With DFT (LDA), we obtain for Ge2SbScTe5 [P3m1, No. 156] (+3.6% biaxial strain in the (0001) plane, other dimensions held) a strain energy per atom of 24.27 meV per atom and a mean in-plane stress σ∥ (positive = tensile) of 3.566 GPa.
In experiments on unstrained Gd2O3 (Ia-3), the volume is 15.80 Å³/atom (293 K, diffraction). With DFT-PBEsol, we obtain for A-type gadolinium oxide (-1% biaxial strain in the (0001) plane) a volume per atom of 13.8 Å³ per atom.